Lattice constant a, by material and method

anti-Ruddlesden-Popper Na4OI2. Calculations give 4.634 Å with DFT-PBEsol, 4.655 Å with DFT-HSE06 and 4.642 Å with DFT-r2SCAN. Measurements give 4.655 Å (anti-K2NiF4 type) and 4.677 Å (diffraction).

LaNi2B2C (I4/mmm). Calculations give 3.78 Å with DFT-r2SCAN, 3.747 Å with DFT-PBEsol and 3.789 Å with DFT-PBE. Measurements give 3.801 Å (298 K) and 3.793 Å (298 K).

ThIrAl (P-62m). Calculations give 7.181 Å with DFT-r2SCAN. In the lab it is 7.176 Å (Fe2P type, along a).

ScNi4In (F-43m). Calculations give 6.807 Å with DFT-PBEsol and 6.835 Å with DFT-r2SCAN. In the lab it is 6.872 Å (MgCu4Sn type).

BaYMn2O5 (P4/nmm). Calculations give 5.609 Å with PBE+U. In the lab it is 5.55 Å (powder, X-ray diffraction) and 5.547 Å (diffraction).

BiB2O4F (P32). Calculations give 6.755 Å with DFT-HSE06. Measurements give 6.715 Å (diffraction).

BaBi2Nb2O9 (I4/mmm). Calculations give 3.936 Å with r2SCAN+D3(BJ). Experiment gives 3.941 Å (tetragonal Aurivillius (n=2), ceramic, 300 K, powder XRD) and 3.939 Å (Aurivillius, tetragonal).

DyNi2Ge2 (I4/mmm). Calculations give 4.026 Å with DFT-PBEsol. Measurements give 4.035 Å (CeAl2Ga2 type).

Sb (P63/mmc). Calculations give 3.458 Å with DFT-PBE, 4.12 Å with DFT-r2SCAN, 3.394 Å with PBE+D3(BJ) and 3.403 Å with DFT-PBEsol. Measurements give 3.33 Å (diffraction).

anti-ThCr2Si2-type Ce2BiO2. Calculations give 4.029 Å with DFT-PBE. Measurements give 4.034 Å (powder).

vacancy-ordered double perovskite Rb2PtBr6. Calculations give 10.67 Å with DFT-HSE06, 10.75 Å with DFT-PBE and 10.37 Å with DFT-PBEsol. Measurements give 10.41 Å (K2PtCl6 type, cubic, X-ray powder diffraction).

Gd12Ni6In (Im-3). Calculations give 9.852 Å with PBE+U. Experiment gives 9.743 Å.